Task: estimate the PET-MAD-S 1.6 (machine-learned potential) result for L12 Pd3Sn in Pm-3m.
Answer: cell volume per atom 16.1 Å3/atom
In the lab, it shows a volume of 15.61 Å³/atom (diffraction).

Task: estimate the HSE06 result for NiAs-type AlAs in P6_3/mmc, no. 194.
Answer: cell volume per atom 18.0 Å3/atom
Measurements on AlAs (F-43m) find a volume of 22.67 Å³/atom (diffraction).

Task: estimate the HSE06 result for ZrNbCN in Pmma, no. 51.
Answer: cell volume per atom 11.5 Å3/atom

Q: What does PET-MAD-S 1.6 (machine-learned potential) give for MgAgHf2Zr2Pd2 in P4mm, no. 99 (2 + 2 superlattice)?
A: The cell volume per atom is 19.6 Å3/atom.

Q: What does r²SCAN give for ordered Hf0.5Zr0.5N in P6_3/mmc, no. 194?
A: The cell volume per atom is 11.8 Å3/atom.

Task: estimate the PBEsol+SOC result for Ti2Si in I4/mcm, no. 140.
Answer: cell volume per atom 15.1 Å3/atom

Task: estimate the r²SCAN result for Nb5Pd in P4/mmm.
Answer: cell volume per atom 17.5 Å3/atom

Q: What does MACE-MPA-0 (machine-learned potential) give for Sc2CoNiZn2 in Pmma, no. 51 (1 + 1 superlattice)?
A: The cell volume per atom is 15.0 Å3/atom.

Q: What does PET-OMAD-S+D3(BJ) (machine-learned potential) give for LuScH2Br4 in P-6m2, no. 187 (1 + 1 superlattice)?
A: The cell volume per atom is 18.5 Å3/atom.

Q: What does HSE06 give for ordered InP0.5As0.25Sb0.25 in I-4, no. 82?
A: The cell volume per atom is 28.4 Å3/atom.

Task: estimate the r²SCAN result for Ti3Si in Pmmn, no. 59.
Answer: cell volume per atom 15.5 Å3/atom

Q: What does r²SCAN give for ordered CuAsSe0.5S0.5 in Pmc2_1, no. 26 (1 + 1 superlattice)?
A: The cell volume per atom is 20.3 Å3/atom.

Task: estimate the GGA-PBEsol result for BaZnO2 in R-3m, no. 166.
Answer: cell volume per atom 21.7 Å3/atom
When BaZnO2 (P3121) is measured, the volume is 16.84 Å³/atom (diffraction).

Task: estimate the GGA-PBEsol result for Rh3Pt in I4/mmm, no. 139.
Answer: cell volume per atom 13.9 Å3/atom

Task: estimate the GGA-PBEsol result for rock-salt HfN.
Answer: cell volume per atom 11.4 Å3/atom
In the lab, it shows a volume of 11.53 Å³/atom (diffraction).

Task: estimate the HSE06 result for Fe4Ti2SiGe in P4/nmm (2 + 2 superlattice).
Answer: cell volume per atom 11.4 Å3/atom

Q: What does GGA-PBEsol give for YBiO4 in C2/c, no. 15?
A: The cell volume per atom is 13.1 Å3/atom.

Q: What does GGA-PBEsol give for CaCu2O3 in Pmmn, no. 59?
A: The cell volume per atom is 12.1 Å3/atom.

Task: estimate the r2SCAN+rVV10 result for ordered Sr3Sn0.5Si0.5O in P4/mmm, no. 123 (1 + 1 superlattice).
Answer: cell volume per atom 26.0 Å3/atom

Task: estimate the GGA-PBEsol result for ZrVCN in Pmma, no. 51.
Answer: cell volume per atom 10.5 Å3/atom

Task: estimate the GGA-PBEsol result for PtAuAg2 in R-3m, no. 166 (1 + 1 superlattice).
Answer: cell volume per atom 16.1 Å3/atom

Task: estimate the GGA-PBEsol result for VWBC in Pmm2, no. 25 (2 + 2 superlattice).
Answer: cell volume per atom 10.2 Å3/atom

Q: What does PET-OMat-S (machine-learned potential) give for TiIrRhZn in F-43m, no. 216?
A: The cell volume per atom is 14.3 Å3/atom.

Task: estimate the GGA-PBEsol result for NbPtSi in Pnma, no. 62.
Answer: cell volume per atom 15.0 Å3/atom
When it is measured, the volume is 15.00 Å³/atom (diffraction).

Q: What does rVV10 give for NbS2 in R3m, no. 160?
A: The cell volume per atom is 19.7 Å3/atom.

Q: What does r²SCAN give for ZnSe in P4_2/mnm, no. 136?
A: The cell volume per atom is 23.9 Å3/atom.
As measured, ZnSe (F-43m) has a volume of 22.76 Å³/atom (diffraction).

Q: What does GGA-PBEsol give for CoPdSi2 in Pmn21 (2 + 2 superlattice)?
A: The cell volume per atom is 12.9 Å3/atom.

Q: What does LDA give for CaBrCl in Cmmm, no. 65 (1 + 1 superlattice)?
A: The cell volume per atom is 28.6 Å3/atom.

Q: What does GGA-PBEsol give for ordered Y2Al0.5Ga0.5Sn2 in Pmmm, no. 47 (1 + 1 superlattice)?
A: The cell volume per atom is 24.7 Å3/atom.

Task: estimate the SevenNet-l3i5 (machine-learned potential) result for IrNi4 in I4/m, no. 87.
Answer: cell volume per atom 11.5 Å3/atom

Task: estimate the GGA-PBEsol result for YSn in Cmcm, no. 63.
Answer: cell volume per atom 26.6 Å3/atom

Task: estimate the GGA-PBEsol result for SrHgBi in P63mc.
Answer: cell volume per atom 30.6 Å3/atom